Ba3Cd2Sb4 in C2/m
functional: r2SCAN+rVV10
energy width of the hyperbolic regime: 0.08 eV
CIELAB chroma C*_ab: 1
CIE 1976 lightness (L*): 72
a* (+ red, − green): -1
yellowness (b*): 0.00
solar absorptance of a flat surface: 63 %

LaRh2Ge2 in I4/mmm
functional: DFT-r2SCAN
formation energy per atom: -0.95 eV per atom

CaCd2As2 in P-3m1
functional: r2SCAN+rVV10
electron effective mass m*: 0.10 m_e

RaHfS3 in P6_3/mmc
functional: DFT-HSE06
theoretical band-gap energy: 1.08 eV

NaSnP in R3m
functional: DFT-r2SCAN
mass per unit volume: 3.64 g/cm³
energy relative to the most stable decomposition products: 39 meV/atom
atomisation energy per atom: 2.93 eV per atom

thorium silicate in I4_1/amd
functional: DFT-r2SCAN
formation energy per atom: -3.63 eV per atom
measured: formation enthalpy = -2118 kJ/mol (by oxide melt solution calorimetry)

VTcO6 in P1
functional: DFT-HSE06
theoretical band-gap energy: 1.87 eV

SbTeBr in Pnma
functional: a learned potential, harmonic, on a structure that the potential relaxed and DFT didn't
frequency of the softest zone-centre optic mode with a machine-learning interatomic potential (negative when imaginary): 25 1/cm
ω_max(Γ) (MLIP, no LO-TO splitting): 184 1/cm
lowest cell-doubling zone-boundary phonon frequency (MLIP, imaginary modes shown as negative): 16 1/cm
wavenumber of the largest imaginary mode from a machine-learned force field (written as negative, 0 if absent): 0 1/cm
highest phonon wavenumber calculated with a machine-learning force field: 185 1/cm
mean phonon frequency ⟨ω⟩ (MLIP): 99 1/cm